First-principles data

At the vdW-DF2 level, ZnTe [F-43m] shows a bulk modulus B0 of 35 GPa. As measured, it has a bulk modulus of 50.9 GPa.
At the OFR2 level, wurtzite MgTe shows a ΔEf of -0.93 eV per atom. Experimentally, it has a formation enthalpy of -208 kJ/mol (powder, tabulated experimental enthalpy).
According to r2SCAN+D3, Nb2CAs MAX phase [No. 194] has a longitudinal acoustic velocity (vL) of 7.10 km/s, a transverse sound velocity of 4.11 km/s and a Debye temperature (ΘD) of 557 K. Experimentally, it has a Debye temperature of 520 K (211 MAX phase, calorimetric).
At the LC-ωPBE level, inverse spinel NiFe2O4 [No. 74] (after r2SCAN+U structural relaxation) shows a calculated Eg of 7.82 eV.
At the HSEsol level, AlO(OH) [Pmn21] shows a ΔEf of -2.47 eV per atom. When Al2O3(H2O) (boehmite, Cmcm) is measured, the formation enthalpy is -1974.8 kJ/mol (298 K).
According to HSE06, corrected for spin-orbit coupling, Bi4GeTe7 [No. 164] has a calculated Eg of 0.20 eV. In the lab, it shows a band gap of 0.21 eV (powder, temperature dependence of resistivity in the intrinsic region).
According to r2SCAN0, pyrite-type SiAs2 [No. 205] has a mean atomic volume of 18.0 Å3/atom. In experiments on SiAs2 (Pa-3), the volume is 18.21 Å³/atom (diffraction).
At the DFT-LDA level, chalcopyrite CuInS2 shows a ΔEf of -0.53 eV per atom. In the lab, CuInS2 (I-42d) shows a formation enthalpy of -222 kJ/mol, or -0.574 eV per atom (give or take 0.034, from 902 to 1,110 K, by Knudsen-cell mass spectrometry).
According to revPBE+D3, Fe2MnGa [Fm-3m] has a ΔEf of -0.15 eV per atom.
According to BLYP, Heusler Co2MnSn has a spin moment at the Co site of 0.99 μB and a spin moment at the Mn site of 3.20 μB. As measured, Co2MnSn (Fm-3m) has an ordered moment of 0.75 μB (L2_1, for Co) and an ordered moment of 4 μB (L2_1, for Mn).
At the HSEsol level, h-HoMnO3 shows a ΔEf of -2.99 eV per atom.
According to vdW-DF2, NaMnF3 [Pnma] has a calculated Eg^dir of 2.30 eV.
According to vdW-DF3-opt2, L21 Cu2NiSn has a net magnetization of 0.00 μB/atom.
According to PET-OMat (a learned potential that was trained on PBE), at its own relaxed structure and not DFT's, B1 LaS has a ΔEf of -2.16 eV per atom. When it is measured, the formation enthalpy is -456 kJ/mol (298 K).
According to revTPSS, 1T-TiSe2 [No. 164] (remark: the same as without the splitting, since it is a metal in revTPSS) has a highest zone-centre mode frequency (LO/TO splitting included) of 301 1/cm.
According to r2SCAN meta-GGA, calcite-type FeBO3 [R-3c] (remark: the highest of several in any direction; with HSE06's ε∞) has an ωLO(q → 0) of 1388 1/cm.